Simulation summary

## Ag₂CoCs₂MgS₄ in #21
HSE06 hybrid DFT results
net magnetization: 0.30 Bohr magnetons per atom

## Mn₂RhSe₄ in #12, up-up-down spin configuration
r2SCAN+SOC results
maximum atom-resolved spin moment: 3.643 Bohr magnetons
max. abs. orbital moment on a single atom: 0.018 Bohr magnetons

## TiHf2VO8 in C222, +1% biaxial strain in the (100) plane
r2SCAN meta-GGA results
remark: doubtful
density of states within about 0.4 eV of the Fermi energy: 0.115 states/eV per atom
energy relative to the unstrained structure: 1.628 meV/atom

## Al₄CdIr₄Rh₄Sc₃ in #215
DFT (PBEsol) results
V/N: 14.6 A^3/atom

## CoPd₃ in #129, same cell size and shape as CoNi₃
PBEsol+SOC results
density of states within about 0.2 eV of the Fermi energy: 1.182 states/eV per atom
maximum atom-resolved spin moment: 1.397 Bohr magnetons
max. abs. orbital moment on a single atom: 0.034 Bohr magnetons
measured: unstrained CoPd3 (phase not stated): ordered moment = 2 μB (for Co, neutron diffraction)

## Pb2CaNAs in P4/mmm
PET-OMat-S (machine-learned potential) results
G_VRH: 16.92 GPa
polycrystalline Young's modulus (Hill): 45.95 GPa
second-order elastic constant C11: 76.35 GPa
second-order elastic constant C12: 41.75 GPa
second-order elastic constant C13: 35.75 GPa
second-order elastic constant C33: 107.8 GPa

## HfIn₅Ir in #123
HSE06 hybrid DFT results
density of states within about 0.2 eV of the Fermi energy: 0.362 states/eV per atom

## ordered Cs₀.₅Rb₀.₅CaBi in #99
HSE06 hybrid DFT results
lattice parameter a: 5.501 Å
lattice parameter c: 8.861 Å
mass density: 4.437 g/cc
⟨d_NN⟩: 3.473 Å

## SnSiN2 in Ima2, at 10 GPa
r2SCAN meta-GGA results
V/N: 11.9 A^3/atom

## PtTa₈ in #139
PET-MAD-S 1.6 (machine-learned potential) results
heat of formation: -0.18 eV/atom

## ordered Mg₀.₂₅Cd₀.₇₅HfN₂ in #5
MACE-MPA-0 (machine-learned potential) results
lowest optical-branch frequency at the BZ center (negative for an imaginary mode): 67.61 1/cm

## Hf₃Te₂ in #139, +1.2% biaxial strain parallel to (001)
r2SCAN+D3(BJ) results
lattice strain perpendicular to the (001) planes: -0.736 %

## AgAlNiTa in #216
HSE12 results
density of states within about 0.2 eV of the Fermi energy: 0.389 states/eV per atom
average band velocity magnitude at E_F: 4.756 10⁵ m/s
G_VRH: 45.66 GPa
polycrystalline Young's modulus (Hill): 125.3 GPa
second-order elastic constant C11: 185.2 GPa
second-order elastic constant C12: 152.3 GPa

## Al₂AsGa₃NP₃ in #20, +1% biaxial strain parallel to (001)
DFT (PBEsol) results
calculated bandgap energy: 0.99 eV

## BaO₁₁Sb₂Ta₂ in #8
MS-B86bl results
remark: doubtful: it includes the strain energy of another functional's geometry
heat of formation: -2.02 eV/atom

## AgCo₂Ni in #123
EAM (force field) results
G_VRH: 47.25 GPa
polycrystalline Young's modulus (Hill): 128.0 GPa
second-order elastic constant C11: 178.6 GPa
second-order elastic constant C12: 130.1 GPa
second-order elastic constant C13: 129.1 GPa
second-order elastic constant C33: 181.8 GPa

## Ba₂MnSe₄ in #69
DFT-LDA results
remark: not the ground state; doubtful: it includes the strain energy of another functional's geometry
heat of formation: -1.34 eV/atom

## MoPdTi₂ in #123
MACE-MPA-0 (machine-learned potential) results
V/N: 15.9 A^3/atom

## Co4AgRu5 in P4/mmm, +1% uniaxial strain along [100]
HSE06 hybrid DFT results
calculated bandgap energy: 0.00 eV

## AsBrFe₂ in #160
MACE-MPA-0 (machine-learned potential) results
remark: not the ground state; doubtful: it relaxed to a cell whose proportions differ from the given one's by over 8%
lowest optical-branch frequency at the BZ center (negative for an imaginary mode): 50.76 1/cm

## ordered Si₁.₅Sn₀.₅C in #156
BEEF-vdW results
heat of formation: 0.42 eV/atom

## bcc Sb, under 1 GPa
r2SCAN meta-GGA results
calculated bandgap energy: 0.00 eV
measured: Sb (amorphous) at ambient pressure: band gap = 0.1 eV

## Ag₃F₇Zn₂ in #139
DFT (PBEsol) results
direction-averaged hole mass m_h (harmonic mean): 3.596 m0

## Cd₃NiPdPtZr₃ in #189
DFT (PBEsol) results
density of states within about 0.4 eV of the Fermi energy: 0.755 states/eV per atom

## orthorhombic perovskite CdO₃Ti in #62, -0.8% strain applied along the [001] axis
HSE06 hybrid DFT results
calculated E_g^dir: 3.705 eV
median photon energy hν for optical transitions: 6.953 eV
measured: unstrained CdO3Ti (Pnma): band gap = 2.8 eV (powder, diffuse reflectance)

## Co₄FeMn in #191
DFT (PBEsol) results
heat of formation: 0.20 eV/atom

## C₂₂H₁₈O₂ in #2, under 4 GPa
rVV10 results
V/N: 7.6 A^3/atom
measured: C22H18O2 (P-1) at ambient pressure: volume = 9.35 Å³/atom (100 K, diffraction)

## B4P2AsSb in P3m1
optPBE-vdW results
lowest optical-branch frequency at the BZ center (negative for an imaginary mode): 95.69 1/cm

## Ag5Al4 in P63/mcm
r2SCAN meta-GGA results
density of states within about 0.4 eV of the Fermi energy: 0.280 states/eV per atom
total energy with respect to the P-1 structure: 78.75 meV/atom

## NaBe2Zn2P3 in R-3m, R-3m order with 100% unlike pairs
DFT (PBEsol) results
threshold energy for strong absorption (10 per micrometer): 1.722 eV
optical reflectance for 589 nm light: 34.70 %
refractive index n (λ = 589 nm): 3.786
extinction coefficient at 589 nm: 0.537
refractive index n (λ = 193 nm): 1.152
extinction coefficient at 193 nm: 2.645

## KNp2Se6 in Immm
r2SCAN-L results
calculated bandgap energy: 0.00 eV

## Nb₂S₂Se₈W₃ in #156
DFT-LDA results
remark: doubtful: it includes the strain energy of another functional's geometry
heat of formation: -0.61 eV/atom